ScFe4Al8 (space group I4/mmm) / LDA / average DOS within approximately ±0.4 eV of the Fermi level 0.618 states/eV per atom / spin polarisation in the vicinity of the Fermi level -21.27 % / largest local magnetic moment (spin contribution) 1.263 Bohr magnetons; vs observed: ordered moment = 1.23 μB (single crystal, for Fe, 8 K, single-crystal neutron diffraction)
W3SnS4Se4 (space group Pm), neutral Sn on the W site (next to 1 S and 5 Se), 24-atom supercell, elemental reference states / rev-vdW-DF2 (remark: doubtful: it includes the strain energy of another functional's geometry) / defect formation energy 4.2 eV
CoAlGe(100) slab (space group P4/nmm), t_film = 5.8 Å / GGA-PBEsol / magnetization M 0.1 μB/atom
RbKLi2Se2 (space group P4mm), As substitutional on Se (site 2 of 2), 1-in-8 replacement / LDA / net spin magnetic moment per cell 0.999 Bohr magnetons / largest local magnetic moment (spin contribution) 0.285 Bohr magnetons
MnFe2Ga (space group Fm-3m) / MACE-MPA-0 (machine-learned potential) (remark: not the ground state) / average volume per atom 12 Å³ per atom
MgLaSn (space group P6_3/mmc), Ag substitutional on Mg, 1-in-12 replacement / GGA-PBEsol / substitutional energy -0.1 eV
Sc3RuGa2Al2Zn (space group Amm2) / vdW-DF / calculated electronic band gap 0.0 eV
Y3Pd2Mg (space group P4/mmm) / SevenNet-l3i5 (machine-learned potential) / bulk elastic modulus 61 GPa